With GAM, we obtain for ZrTiIr (Imma) a volume per atom of 17.6 Å^3/atom. Calculations on ScInTeSe (Pm) (2 + 2 superlattice) with r²SCAN yield a volume per atom of 31.0 Å^3/atom. With r²SCAN, we obtain for NaCl-type potassium bromide a volume per atom of 36.1 Å^3/atom. In experiments on it, the volume is 35.94 Å³/atom (diffraction). With SevenNet-l3i5 (machine-learned potential), we obtain for cubic MoNi3 (No. 221) a volume per atom of 11.9 Å^3/atom. In the lab, MoNi3 (Pmmn) shows a volume of 11.90 Å³/atom (diffraction). With r²SCAN, we obtain for tetragonal BaGa3Ge (No. 107) a volume per atom of 22.6 Å^3/atom. Calculations on tetragonal HfMn2Co2Zn (No. 115) (2/2 SL) with SevenNet-l3i5 (machine-learned potential) yield a volume per atom of 12.9 Å^3/atom. Calculations on monoclinic USbAsO6 (No. 8) (1/1 SL) with HSE06+D3(BJ) yield a volume per atom of 14.0 Å^3/atom. Calculations on Ca2ZrSiO6 (P4/mmm) (2 + 2 superlattice) with MACE-MPA-0 (machine-learned potential) yield a volume per atom of 12.2 Å^3/atom. With GGA-PBEsol, we obtain for triclinic Ag2AlFeCl6I2 (No. 1) (2/2 SL) a volume per atom of 30.6 Å^3/atom. Calculations on orthorhombic CrFeCoRu (No. 25) (2/2 SL) with r²SCAN (remark: doubtful) yield a volume per atom of 12.6 Å^3/atom. With PET-OMat-S (machine-learned potential), we obtain for orthorhombic RbGaS2 (No. 40) a volume per atom of 33.6 Å^3/atom. Experimentally, RbGaS2 (C2/c) has a volume of 26.01 Å³/atom (293 K, diffraction). Calculations on rhombohedral Sc4AuAg2Cd (No. 166) with SevenNet-0 (machine-learned potential) yield a volume per atom of 20.8 Å^3/atom. Calculations on tetragonal BeHgGe2As4 (No. 82) with MACE-MPA-0 (machine-learned potential) yield a volume per atom of 23.3 Å^3/atom. With mBEEF, we obtain for Pt2Mo-type MoNi2 (Immm) a volume per atom of 11.9 Å^3/atom. Calculations on rhombohedral AgInSeS (No. 160) (1/1 SL) with WC yield a volume per atom of 20.8 Å^3/atom. Calculations on Y6HfTiO2 (Pmma) (2 + 2 superlattice) with MACE-MPA-0 (machine-learned potential) yield a volume per atom of 22.5 Å^3/atom. Calculations on monoclinic Cd2ZnHgS4 (No. 7) (2/2 SL) with PET-OMat-S (machine-learned potential) yield a volume per atom of 24.7 Å^3/atom. With PET-OMat-S (machine-learned potential), we obtain for rhombohedral Mg4RhNiAuAg (No. 166) (2/2 SL) a volume per atom of 16.4 Å^3/atom. Calculations on B2 RhGa with PET-MAD-S 1.6 (machine-learned potential) yield a volume per atom of 13.5 Å^3/atom. Experimentally, it has a volume of 13.55 Å³/atom (diffraction). With r2SCAN+rVV10, we obtain for SnZnTeSe (P3m1) a volume per atom of 30.4 Å^3/atom. With r2SCAN+D3(BJ), we obtain for monoclinic Ti2W2S5Se3 (No. 8) a volume per atom of 19.3 Å^3/atom. With GGA-PBEsol, we obtain for tetragonal LaZnSi (No. 109) a volume per atom of 21.7 Å^3/atom. Calculations on Sc2HfTl (P4/mmm) with HSE yield a volume per atom of 23.3 Å^3/atom. With MACE-MPA-0 (machine-learned potential), we obtain for tetragonal Zr4IrCu (No. 123) a volume per atom of 19.5 Å^3/atom. With MACE-MPA-0 (machine-learned potential), we obtain for monoclinic bismuth tantalate (BiTaO4) (No. 13) a volume per atom of 14.0 Å^3/atom. Experiment gives BiTaO4 (Pnna) a volume of 13.72 Å³/atom (diffraction). With GGA-PBEsol, we obtain for NiZn3 (I4/mmm) a volume per atom of 12.5 Å^3/atom. Calculations on tetragonal CrRh3Zn2 (No. 123) with MACE-MPA-0 (machine-learned potential) yield a volume per atom of 13.8 Å^3/atom. Calculations on tetragonal MnCu4ZnGa2 (No. 123) with GGA-PBEsol yield a volume per atom of 12.5 Å^3/atom. Calculations on monoclinic Zr2WSiGe (No. 10) (4/4 SL) with GGA-PBEsol yield a volume per atom of 17.0 Å^3/atom. With GGA-PBEsol, we obtain for tetragonal Ga4P2AsSb (No. 82) a volume per atom of 22.6 Å^3/atom. Calculations on delafossite AgAlO2 (R-3m) with r²SCAN yield a volume per atom of 11.0 Å^3/atom. In experiments on AgAlO2 (P63/mmc), the volume is 11.09 Å³/atom (diffraction). With GGA-PBEsol, we obtain for NbRuIrCu (Pmmm) a volume per atom of 14.0 Å^3/atom.